Computed values

Li4NH [I41/a] by PW91 -> theoretical VBM–CBM gap 2.01 eV
chalcopyrite InGaP2 [I-42d], +3% biaxial strain in the (001) plane by GGA-PBEsol -> lattice parameter a 5.837 Å, length of lattice vector c 10.89 Å, theoretical density 4.414 g/cm^3, ⟨dNN⟩ 2.430 Å, d_min(Ga–first shell) 2.384 Å, longest Ga bond length in the first coordination shell 2.384 Å
rutile CuF2 [P4_2/mnm], +2.4% (001) biaxial strain by GGA-PBEsol -> net spin moment 0.33 μB/atom
NiCo5Fe2 [P4/mmm] by PW91 -> electronic density of states near the Fermi level (within about 0.2 eV) 1.095 states/eV per atom, spin polarisation in the vicinity of the Fermi level -60.95 %, maximum spin magnetic moment on a single atom 2.387 μB
CdGeAs4O2 [P-6m2] by MACE-MPA-0 (machine-learned potential) (remark: doubtful: it relaxed to a cell whose proportions differ from the given one's by over 8%) -> volume 19.2 A^3/atom
HfSeTe, sheet by GGA-PBE -> E_vac − E_VBM 4.94 eV
CrMnPGe [Cm], -3% uniaxial strain along [100] by MACE-MPA-0 (machine-learned potential) (remark: doubtful: it relaxed to a cell whose proportions differ from the given one's by over 8%) -> energy difference ΔE with respect to the unstrained lattice 3.120 meV per atom, σ (uniaxial, tension positive) -2.665 GPa
HgBe2S3 [P63mc] by RPBE -> theoretical direct band gap 1.070 eV
MoSeTe, atomically thin sheet by HSE -> theoretical direct band gap 1.756 eV
Au4Ag2PtNi [P4/mmm] by vdW-DF (remark: doubtful: it includes the strain energy of another functional's geometry) -> enthalpy of formation 0.15 eV per atom
Ti2ZrPb3O9 [P4mm] by GGA-PBE -> CBM effective mass 0.99 mₑ
CdNiTe2 [R-3m] by PET-OMat-S (machine-learned potential) -> enthalpy of formation -0.16 eV per atom
HfIn2MgO6 [P-3m1], uniaxially strained by +2.25% along [11-20] by optB88-vdW (remark: doubtful) -> hole effective mass (harmonic mean over directions) 1.870 mₑ
beta-BiI [C2/m], -0.5% (100) biaxial strain by rev-vdW-DF2 -> volume 40.3 A^3/atom [experiment: unstrained BiI (C2/m): volume 39.78 Å³/atom (diffraction)]
W2TiMoSe8 [Pmm2], at 0.5 GPa by r2SCAN+D3(BJ) -> volume 20.6 A^3/atom
MoTaSSe3 [P3m1], +1% (0001) biaxial strain by LDA -> electronic density of states near the Fermi level (within about 0.2 eV) 0.450 states/eV per atom
WS2 [P63/mmc], -1.5% biaxial strain in the (0001) plane by PBE+D3(BJ) -> ε(0) 11.6
Sr2AlNbO6 [P4/mmm] by GGA-PBEsol -> lowest optical phonon frequency at Γ (imaginary shown as negative) -64.59 cm⁻¹
AlGaO3 [R32], under 5 GPa by GGA-PBE -> theoretical direct band gap 4.115 eV [experiment: AlGaO3 (alloy, R-3c): band gap 6.45 eV (film, XPS energy-loss onset)]
Al2MoTi [Amm2] by EAM (force field) -> lowest optical phonon frequency at Γ (imaginary shown as negative) 24.06 cm⁻¹
ZnSiP2 [Pmm2] by r²SCAN -> volume 18.9 A^3/atom
RuCS [Pmn21], -3.6% biaxial strain in the (100) plane by r²SCAN -> electronic density of states near the Fermi level (within about 0.2 eV) 0.301 states/eV per atom
ordered Mg0.5Cd0.25Zn0.25O [P3m1], +1% (11-20) biaxial strain by GGA-PBEsol -> theoretical VBM–CBM gap 0.90 eV
Sr2NiMoO6 [I4/m], +2% uniaxial strain along [100] by GGA-PBEsol -> maximum spin magnetic moment on a single atom 1.546 μB [experiment: unstrained Sr2NiMoO6 (I4/m): ordered moment 1.88 μB (for Ni, 20 K, neutron powder diffraction)]
ordered As2Se1.5S1.5, atomically thin sheet, -1% uniaxial strain along the shortest lattice vector by GGA-PBE (remark: doubtful) -> electron affinity χ 3.67 eV
SnCs4S4 [P-43m] by LDA -> shear modulus (VRH average) 9.96 GPa, E_Hill 26.41 GPa, C11 42.08 GPa, C12 16.72 GPa, C44 8.47 GPa
rock-salt SnTe [Fm-3m], +2% biaxial strain in the (110) plane by GGA-PBEsol (remark: without LO-TO splitting) -> highest phonon wavenumber at q = 0 (without LO–TO splitting) 33 cm⁻¹ [experiment: unstrained SnTe (rock salt, Fm-3m): zone-centre TO phonon 3.2 meV, or 25.8 cm⁻¹ (4 K)]
hexagonal diamond Sn [P6_3/mmc] by LAK -> volume 38.3 A^3/atom [experiment: Sn (I41/amd): volume 27.05 Å³/atom (diffraction)]
Ga4TeSeS2 [P3m1] by PBE+D3(BJ) -> enthalpy of formation -0.53 eV per atom
SnSi2O6 [C2], -1.6% (001) biaxial strain by GGA-PBEsol -> lattice parameter a 9.051 Å, b-axis lattice constant 4.792 Å, length of lattice vector c 5.724 Å, theoretical density 3.624 g/cm^3, ⟨dNN⟩ 1.662 Å, d_min(Si–first shell) 1.623 Å
OsNbLi2N6 [R-3], constrained to the Li2NbOsO6 lattice by GGA-PBE -> electronic density of states near the Fermi level (within about 0.2 eV) 0.849 states/eV per atom
ScHS2 [Cmc2_1], +1.5% biaxial (010) strain at constant perpendicular cell length by PET-OMat-S+D3(BJ) (machine-learned potential) -> energy difference ΔE with respect to the unstrained lattice 3.449 meV per atom, ⟨σ∥⟩ (tension positive) 1.852 GPa